Compound & Space group & System & experiment & Theory & Remark & Theoretical band gap [eV] \\
\hline
Mg4MnSTe4(100) & I-4 & film 19.7 angstroms in thickness & - & HSE06 & - & 1.85 \\
thallium zirconium bromide (Tl2ZrBr6) & C2/m & (001)-oriented surface, film 12.2 angstroms in thickness & - & HSE12 & - & 4.06 \\
W2Mo3S5Se5 & Cm & isolated sheet, 2-layer slab & - & HSE06+D3(BJ) & - & 1.63 \\
strontium osmium oxide (SrOs2O6) & P-31m & (10-11)-oriented surface, film 10.2 angstroms in thickness & - & HSE06 & - & 0.21 \\
Hf-Rh-Co-Al compound Hf3RhCo2Al3 & P-62m & (10-10)-oriented surface, film 5.9 angstroms in thickness & - & HSE06 & - & 0.00 \\
HfSeTe & Pm & - & - & HSE12s & doubtful & 0.30 \\
Fe6SiGe2(10-10) & P-62m & film 16.7 angstroms in thickness & - & HSE06 & - & 0.00 \\
sodium lithium manganese chloride (NaLiMn2Cl6) & R3 & - & - & WC & - & 2.11 \\
Ag-Cu-Zn compound AgCu2Zn3 & P4/mmm & (110)-oriented surface, film 4.0 angstroms in thickness & - & HSE06 & - & 0.00 \\
magnesium cobalt germanide (MgCoGe) & P4/nmm & (100)-oriented surface, film 17.3 angstroms in thickness & - & HSE06 & - & 0.00 \\
K2MgH3F(001) & Immm & film 13.3 angstroms in thickness & - & HISS & - & 4.10 \\
Ag-Fe-Rh-Ga compound AgFeRh4Ga2 & P4/mmm & - & - & r2SCAN & - & 0.00 \\
Ca-Zr-Ir compound CaZrIr2 & P4/mmm & - & - & r2SCAN & - & 0.00 \\
cesium rubidium copper fluoride (CsRbCu2F6) & I422 & - & - & HSE03 & - & 0.00 \\
Mg-Ag-Cu compound MgAg2Cu & I-4m2 & (100)-oriented surface, film 3.9 angstroms in thickness & - & HSE06 & - & 0.00 \\
HfNbVMoO6 & R3 & - & - & SCAN+rVV10 & - & 0.00 \\
Cd3Zn2Se3Te2 & Cm & - & - & revPBE0 & - & 2.04 \\
vanadium niobium oxide (VNbO4) & I4_1/a & (001)-oriented surface, film 12.6 angstroms in thickness & - & HISS & - & 3.35 \\
TaNbNi2 & Imma & - & - & HSE06 & - & 0.00 \\
rubidium vanadium chloride (RbVCl6) & Imm2 & - & - & HSE06 & - & 1.91 \\
WMoGe2Si2(110) & P4/mmm & film 9.2 angstroms in thickness & - & rev-vdW-DF2 & - & 0.00 \\
NbRuP & Pnma & - & - & BEEF-vdW & - & 0.00 \\
Cd2Zn2S3Se & Cm & - & - & SOGGA11 & - & 1.92 \\
Ta-W compound Ta3W5 & P4/mmm & - & - & PBEsol & - & 0.00 \\
Ti-Co-Ni-Zn compound TiCoNiZn & F-43m & (110)-oriented surface, film 4.1 angstroms in thickness & - & LDA & - & 0.00 \\
cesium rubidium iodide (Cs2RbI3) & Immm & - & - & r2SCAN-L & - & 4.16 \\
Pt-Pd-Sn compound PtPd8Sn2 & - & film, in (001) orientation,, thickness ≈ 12 Å, indices referred to the ordered cell, Cu substituted for the outermost Pd & - & HSE06 & - & 0.00 \\
cesium lithium cadmium oxide (CsLiCdO2) & P-1 & (010)-oriented surface, film 5.6 angstroms in thickness & - & HSEsol & - & 2.63 \\
francium rubidium hydride (FrRb4H5) & Immm & - & - & HISS & - & 3.89 \\
Y-Pt-Al compound YPt2Al & R-3m & (11-20)-oriented surface, film 8.7 angstroms in thickness & - & HSE06 & - & 0.00 \\
tetragonal Heusler FeRh2Sn & - & - & - & PBEsol & - & 0.00 \\
Au-Ga compound AuGa & Pnma & - & band gap = 0 eV (a metal, no gap) & LDA & - & 0.00 \\